Simulation summary

formula; space group; theory; result; measured
Hf3ZrN (110); Cm; r²SCAN+rVV10; γ_surf 2.39 J/m²; -
TiS3 (titanium trisulfide); P21/m; vdW-DF-cx; net magnetization 0.00 μ_B/atom; -
Na2Sn2Se3; I213; r²SCANh; net magnetization 0.00 μ_B/atom; -
Hf3Nb2As3 (10-10); P63/mcm; r²SCAN; work function φ 4.40 eV; -
Sr2Pd10H; Cmm2; r²SCAN; volume 17.4 Å³/atom; -
Mg2In2Se4S; P-3m1; r²SCAN+rVV10; "volumetric mass density 4.65 g cm⁻³; formation energy ΔEcp relative to the most competing phases 38 meV per atom; E_coh 3.59 eV atom⁻¹"; -
KInTe2; I4/mcm; r²SCAN; volume 35.2 Å³/atom; volume 33.53 Å³/atom (diffraction)
RhPd5; P-3m1; r²SCAN+rVV10; theoretical bandgap energy 0.00 eV; -
Sc2Ge2O7 (scandium pyrogermanate); Fd-3m; G0W0 from r²SCAN; theoretical G₀W₀ quasiparticle band gap 6.46 eV; -
HfZrCuSi4 (131); Cmcm; r²SCAN; work function φ 4.44 eV; -
NaGaO2 (sodium gallate); R-3m; HSE06; theoretical bandgap energy 5.03 eV; -
MgAl2SiN4; Pc; HSE06; minimum direct CB1–CB2 splitting near the CBM (HSE06, up to 5 eV) 1.19 eV; -